Calculated properties

formula & symmetry & system & expt. & method & remark & result \\
\hline
Ba$_2$Pd$_4$Zn$_3$Ga & #115 & - & - & MN12-SX & - & theoretical band gap 0.0 eV \\
C$_{18}$H$_8$N$_4$O$_2$ & #12 & at 4 GPa & C18H8N4O2 (C2/m) at ambient pressure: volume = 10.04 Å³/atom (296 K, diffraction) & vdW-DF3-opt2 & - & volume per atom 8 Å3/atom \\
Sc$_2$In$_2$P$_3$F$_3$ & #5 & - & - & HSE06 & - & cell length a 11.67 Å; unit-cell parameter b 5.920 Å; c 6.877 Å; density ρ 3.800 g cm⁻³; ⟨d$_{NN}$⟩ 2.261 Å; lattice parameter β (conventional cell) 120.3 deg \\
Mo$_2$InGaO$_8$ & #44 & - & - & PBEsol & - & magnetization M 0.2 μB/atom \\
CO$_2$ & #14 & - & - & r2SCAN & - & hole effective mass (harmonic mean over directions) 3.528 m_0 \\
ZrPd$_2$Sb & #194 & - & - & PET-OMat-S (machine-learned potential) & - & c$_{44}$ 44.35 GPa; Poisson's ratio from the Hill-averaged bulk and shear moduli 0.391; isotropic aggregate V$_P$ 4.375 km s⁻¹; isotropic aggregate V$_S$ 1.850 km s⁻¹; Debye temperature Θ$_D$ from the average sound velocity 233.6 K \\
In$_4$Al$_2$N$_3$Sb$_3$ & #156 & - & - & MACE-MPA-0 (machine-learned potential) & doubtful: it relaxed to a cell whose proportions differ from the given one's by over 8% & volume per atom 23 Å3/atom \\
Sr$_2$Mg$_2$SiGe & #51 & - & - & HSE06 & doubtful: it includes the strain energy of another functional's geometry & energy difference ΔE with respect to the P4mm ordered configuration -0.101 meV per atom \\
CdB$_2$O$_4$ & #87 & -2.4% uniaxial strain along [001] & - & HSE06 & - & theoretical band gap 4.3 eV \\
Sn$_3$HgZn$_3$S$_7$ & #160 & - & - & r2SCAN & - & volume per atom 26 Å3/atom \\
TiFeCoSi & #216 & - & - & PBEsol+DMFT & - & maximum dynamically screened moment of a d shell in the paramagnetic state 0.485 Bohr magnetons; instantaneous d-shell moment (maximum over sites) 1.678 Bohr magnetons; quasiparticle mass renormalisation 1.728 \\
CsLi3Ta4O12 & Im-3 & - & - & SevenNet-l3i5 (machine-learned potential) & - & isotropic aggregate V$_P$ 5.696 km s⁻¹; isotropic aggregate V$_S$ 3.596 km s⁻¹; Debye temperature Θ$_D$ from the average sound velocity 516.5 K \\
PbV2O6 & P-31m & - & PbV2O6 (Pnma): formation enthalpy = -1842 kJ/mol, or -2.121 eV/atom (room-temperature solution calorimetry) & r2SCAN & - & ΔH$_f$ -2.3 eV atom⁻¹ \\
Sc$_3$CuPd & #10 & - & - & PET-OMat-S (machine-learned potential) & - & Hill shear modulus 27.04 GPa; aggregate Young's modulus Y (VRH) 72.52 GPa; Poisson's ratio from the Hill-averaged bulk and shear moduli 0.341; isotropic aggregate V$_P$ 4.759 km s⁻¹; isotropic aggregate V$_S$ 2.337 km s⁻¹; Debye temperature Θ$_D$ from the average sound velocity 285.7 K \\
Ca2ZrS2Se2 & I4/mmm & at 3 GPa & - & SCAN & doubtful: the gap is so narrow that the bands may be crossed or inverted & theoretical E$_g$^dir 0.352 eV \\
NS$_2$ & #102 & - & - & r2SCANh & - & theoretical band gap 2.1 eV \\
CoNi$_5$ & #65 & - & - & rMS-RPBEl & - & mean density of states in a window of roughly ±0.2 eV centred on E$_F$ 0.952 states/eV per atom; spin polarization near E$_F$ -66.67 %; largest local magnetic moment (spin contribution) 1.803 Bohr magnetons \\
WC-type ZrTe & - & +3% uniaxial strain along [1-100] & - & v2-sregTM & doubtful: the average over energy may be far from the value at the Fermi level itself, and can even change the other way & mean density of states in a window of roughly ±0.2 eV centred on E$_F$ 0.159 states/eV per atom \\
EuPtAl$_2$ & #160 & - & - & PBEsol & - & magnetization M 1.8 μB/atom \\
α-quartz SiO$_2$ & #152 & - & volume = 12.56 Å³/atom (298 K, diffraction) & PBEsol & - & volume per atom 13 Å3/atom \\
Ag$_4$In$_3$Sn$_3$ & #13 & - & - & PET-OMat-S (machine-learned potential) & - & ΔH$_f$ 0.0 eV atom⁻¹ \\
Na$_4$AuI$_2$Cl & #2 & - & - & PBEsol & - & volume per atom 29 Å3/atom \\
ordered In$_{0.4}$Ga$_{0.6}$As & #44 & - & - & PBEsol & - & volume per atom 25 Å3/atom \\
CaPd$_2$GeSi & #129 & - & - & MS1 & - & volume per atom 18 Å3/atom \\